{"formula": "orthorhombic Sc7BN8", "sg": "Cmmm, no. 65", "xc": "PET-OMAD-S (machine-learned potential)", "remark": "without LO-TO splitting", "highest optical phonon frequency at Γ [1/cm]": 694}
{"formula": "rhombohedral Sb2Se3", "sg": "R-3m", "xc": "PBE+D3(BJ)", "remark": "without LO-TO splitting", "highest optical phonon frequency at Γ [1/cm]": 207, "experiment": "Sb2Se3 (Pnma): highest zone-centre phonon = 213 cm⁻¹ (at 300 K, by Raman spectroscopy, on a single crystal)"}
{"formula": "monoclinic ScAlO3", "sg": "C2/m, no. 12", "xc": "MACE-MPA-0 (machine-learned potential)", "remark": "without LO-TO splitting", "highest optical phonon frequency at Γ [1/cm]": 742}
{"formula": "trigonal AlGa2NAs2", "sg": "P3m1, no. 156", "xc": "DFT (LDA)", "remark": "without LO-TO splitting", "highest optical phonon frequency at Γ [1/cm]": 567}
{"formula": "wurtzite CdTe", "sg": "P63mc", "xc": "r2SCAN+SOC", "remark": "without LO-TO splitting", "highest optical phonon frequency at Γ [1/cm]": 142, "experiment": "CdTe (F-43m): highest zone-centre phonon = 141 cm⁻¹ (Raman scattering)"}
{"formula": "tetragonal SnMg4Ge", "sg": "P4/mmm, no. 123", "xc": "DFT (r2SCAN)", "remark": "without LO-TO splitting", "highest optical phonon frequency at Γ [1/cm]": 319}
{"formula": "trigonal AlBNP", "sg": "P3m1, no. 156", "xc": "DFT-PBEsol", "remark": "without LO-TO splitting", "highest optical phonon frequency at Γ [1/cm]": 853}
{"formula": "trigonal Zr2HfN3", "sg": "P-3m1, no. 164", "xc": "MACE-MPA-0 (machine-learned potential)", "remark": "without LO-TO splitting", "highest optical phonon frequency at Γ [1/cm]": 480}